| Compound | Symmetry | Case | Theory | Remark | Computed electronic band gap [eV] | experiment |
|---|---|---|---|---|---|---|
| Ta2O5 | #59 | (100)-plane biaxial strain: +1.6% | TASK | - | 3.63 | unstrained Ta2O5 (phase not stated): band gap = 4.0 eV |
| CoP2O6 | #162 | - | PBEsol | not the ground state | 0.16 | - |
| InSb | #136 | - | M06-2X | - | 2.84 | InSb (zinc blende, F-43m): band gap = 0.23 eV (literature experimental data extrapolated to 0 K) |
| HfTi2Zn3 | #123 | - | LDA | - | 0.00 | - |
| CuCdAlS3 | #8 | (001)-plane biaxial strain: +2% | DSH | - | 2.63 | - |
| MoGe2C3 | P3m1 | - | PBEsol+DMFT | - | 0.00 | - |
| Li2InGaSe4 | I-42m | - | HSE06 | - | 2.25 | - |
| BaMgSe2O6 | #148 | - | r2SCANh+SOC | - | 5.61 | - |
| InAl2P3 | #119 | P = 6 GPa | DD-RSH-CAM | - | 2.19 | - |
| MgSnP2O8 | #12 | (100)-plane biaxial strain: -1.5% | r²SCAN | - | 3.83 | - |
| BaCaScTaO6 | #216 | - | evGW@r2SCAN | - | 5.90 | - |
| Pb2Zn3S2Te3 | #160 | - | HSE06 | - | 1.05 | - |
| Lu2CCl2 | #166 | P = 1.5 GPa | N12-SX | - | 1.37 | - |
| V4In2CO | #164 | - | HISS | - | 0.00 | - |
| C54 TiSi2 | #70 | (010)-plane biaxial strain: +1% | HSE06 | - | 0.00 | unstrained TiSi2 (face-centred orthorhombic, Fddd): band gap = 0 eV (a metal, no gap) |
| GaBNAs | #187 | (0001) in-plane biaxial strain of +1%, no out-of-plane cell relaxation | HSE06+D3(BJ) | - | 0.44 | - |